First-principles data

- Hg7SeTe6 (Cm): HISS theoretical occupied-unoccupied gap 0.028 eV
- SrCaAgBi (F-43m), substitutional palladium on the silver site, 1-in-8 replacement: r2SCAN unit cell dimension a 7.804 angstrom, average distance from the impurity site to the 8 nearest atoms 3.285 angstrom, volume change per atom -1.450 %
- Sc2AlN (P6_3/mmc), substitutional indium on the aluminum site, 1-in-8 replacement: TASK density of states N(E) averaged over approximately EF ± 0.4 eV 0.448 states/eV per atom
- Hf6ZrTi2 (P6/mmm), (10-10)-oriented surface, 16.8 Å thin film: HSE06 (remark: doubtful: it includes the strain energy of another functional's geometry) surface energy 2.21 J m⁻²
- beta-CuCNS (P6_3mc), substitutional hafnium on the copper site, 1-in-8 replacement: r2SCAN+D3(BJ) theoretical widest DOS gap near the Fermi level EF 0.831 eV, theoretical occupied-unoccupied gap 0.421 eV [measured: undoped CuCNS (P63mc): band gap 3.6 eV]
- MgNi5Te6 (P-31m): PBEsol density of states N(E) averaged over approximately EF ± 0.4 eV 0.628 states/eV per atom, G_VRH 30.02 GPa, modulus of elasticity (Hill average) 81.78 GPa, Poisson's ratio νH in the Hill approximation 0.362, longitudinal sound speed in the polycrystalline material 4.179 km/s, polycrystalline shear wave velocity 1.943 km/s
- HfTiNbPd (P4mm): PET-MAD-S 1.6 (machine-learned potential) lowest optical phonon frequency at Γ (imaginary shown as negative) 110.0 cm-1
- LaCoGe2 (Cmcm), (001) surface, 6.3 Å film: r2SCAN mean NN distance 2.553 angstrom, film thickness (nucleus to nucleus) 4.297 angstrom, shortest interatomic contact 2.327 angstrom
- LaSnO2Br (Fmm2): HSE06 theoretical bandgap energy 3.07 eV
- TlPbBr3 (Cmcm), (110) surface, 12.4 Å film: r2SCAN+rVV10 E_vac − E_VBM 6.50 eV
- SrIrZn2 (R-3m), (11-20)-oriented surface, 8.6 Å thin film: PBEsol surface energy 1.12 J m⁻²
- VCdI4 (C2/m): PBEsol+DMFT maximum long-time d-shell magnetic moment in the paramagnetic phase 3.028 μ_B, maximum short-time (τ = 0) d-shell moment 3.122 μ_B